First-principles data

Calculations on FeNi in R-3m (on the lattice of FePd) with revTPSS yield a density of electronic states g(E) within roughly 0.2 eV on either side of the Fermi level of 1.352 states/eV per atom, an average band velocity magnitude at EF of 2.733 10⁵ m/s, a spin polarization near the Fermi level of -75.02 % and a maximum local spin moment of 2.949 μB. Experimentally, unstrained FeNi (alloy, Fm-3m) has an ordered moment of 2.6 μB (for Fe, neutron diffuse scattering). Calculations on Cu3Au-type Ir3Ta (+1.5% (001) biaxial strain) with r²SCAN yield a density of electronic states g(E) within roughly 0.2 eV on either side of the Fermi level of 0.327 states/eV per atom, an average band velocity magnitude at EF of 6.444 10⁵ m/s, an energy relative to the unstrained structure of 12.21 meV/atom and an average in-plane stress (σxx + σyy)/2 (tensile > 0) of 8.573 GPa. Calculations on TaTiN in P4/nmm with PBEsol yield a density of electronic states g(E) within roughly 0.2 eV on either side of the Fermi level of 0.983 states/eV per atom. With LAK, we obtain for AuBeSb in P6_3mc a density of electronic states g(E) within roughly 0.2 eV on either side of the Fermi level of 0.098 states/eV per atom. Calculations on Au2InSb in P2_1/m with PBEsol (remark: doubtful) yield a density of electronic states g(E) within roughly 0.2 eV on either side of the Fermi level of 0.476 states/eV per atom. With PBEsol, we obtain for Mo2W in P-3m1 a density of electronic states g(E) within roughly 0.2 eV on either side of the Fermi level of 0.810 states/eV per atom. Calculations on HfZrTi2Si4 in Pmmm (at 5 GPa) with PBEsol yield a density of electronic states g(E) within roughly 0.2 eV on either side of the Fermi level of 0.532 states/eV per atom. With PBEsol, we obtain for CoNiRuSi6 in I4mm (pressurized to 6 GPa) a density of electronic states g(E) within roughly 0.2 eV on either side of the Fermi level of 0.341 states/eV per atom. With rev-vdW-DF2, we obtain for CdGa2NaPd in P4/nmm (lattice parameters set to SrPdCdGa2 values) (remark: doubtful: the k-mesh, or the interpolation on it, may be too coarse) a density of electronic states g(E) within roughly 0.2 eV on either side of the Fermi level of 0.409 states/eV per atom. Calculations on BaO4RhSr in I4mm with r²SCAN (remark: doubtful) yield a density of electronic states g(E) within roughly 0.2 eV on either side of the Fermi level of 0.352 states/eV per atom, a spin polarization near the Fermi level of -82.70 % and a maximum local spin moment of 0.676 μB. Calculations on HfMg2P4Si in I-4 (pressurized to 10 GPa) with WC yield a density of electronic states g(E) within roughly 0.2 eV on either side of the Fermi level of 0.413 states/eV per atom. Calculations on body-centered cubic titanium with LDA yield a density of electronic states g(E) within roughly 0.2 eV on either side of the Fermi level of 2.014 states/eV per atom and an average band velocity magnitude at EF of 3.273 10⁵ m/s. Calculations on ordered TiSi0.75Ge0.25 in P2/m (+1.6% uniaxial deformation along [001]) with LDA yield a density of electronic states g(E) within roughly 0.2 eV on either side of the Fermi level of 0.526 states/eV per atom. Calculations on wilkmanite (trinickel tetraselenide) in C2/m (+4.5% biaxial strain in (010), no Poisson relaxation) with LDA yield a density of electronic states g(E) within roughly 0.2 eV on either side of the Fermi level of 0.669 states/eV per atom. With RPBE, we obtain for C15 Ni2Sc a density of electronic states g(E) within roughly 0.2 eV on either side of the Fermi level of 0.810 states/eV per atom. With TPSS, we obtain for ZrTiMoSi6 in P2 a density of electronic states g(E) within roughly 0.2 eV on either side of the Fermi level of 0.265 states/eV per atom.